First-principles data

LaScO<sub>3</sub> (lanthanum scandium oxide) in R3c, no. 161; AM05; cell volume per atom 13 Å^3/atom; vs expt.: LaScO3 (Pnma): volume 13.31 Å³/atom (diffraction)
Hg<sub>3</sub>STe<sub>2</sub> in Cmc2<sub>1</sub>, no. 36, (100) surface, 6.7 Å thin film; DFT-PBEsol; ionization potential (IP) 5.4 eV
CdZn4S5 in Imm2, (100) surface, 7.7 Å film; SOGGA (remark: doubtful: it includes the strain energy of another functional's geometry); γ<sub>surf</sub> 0.5 J m-2
Ca<sub>3</sub>Co<sub>4</sub>Ga<sub>2</sub> intermetallic in C2/m, no. 12; PBEsol+DMFT; largest screened d-shell local moment in the paramagnetic phase 0.638 μB; instantaneous d-shell moment (maximum over sites) 1.482 μB; quasiparticle mass renormalisation 2.183